Simulation summary

Compound  Space group  Functional  Remark  Result  measured
ordered GeS0.5Te0.5  Cm, No. 8  r2SCAN  -  calculated band-gap energy 0.4 eV  -
cubic perovskite BaRuO3  -  PBEsol  -  N(E) within ~0.2 eV of E_F 0.595 states/eV per atom; spin polarization near the Fermi level 5.58 %  -
CdZnS2  P3m1  PBEsol  -  electron effective mass 0.14 m₀  -
MgSiN2  R-3m, No. 166  PBE+D3(BJ)  doubtful: it includes the strain energy of another functional's geometry  formation energy per atom -1.0 eV/atom  -
α-quartz SiO2  P3221, No. 154  PBE+rVV10L  doubtful: it includes the strain energy of another functional's geometry  total energy with respect to the I4/mmm structure -26.78 meV/atom  -
epsilon-FeSi  P213, No. 198  PBE0  -  calculated lowest direct bandgap 2.282 eV  smallest direct gap 0.07 eV (cubic FeSi (B20), single crystal, 7 K, spectroscopic ellipsometry)
Hf-V-Ru compound Hf2V3Ru  P63/mmc, No. 194  PBE  -  largest on-site spin moment 0.000 μB  -
K2ZnMn2O6  C2221  r2SCAN  -  net magnetization 0.5 Bohr magnetons per atom  -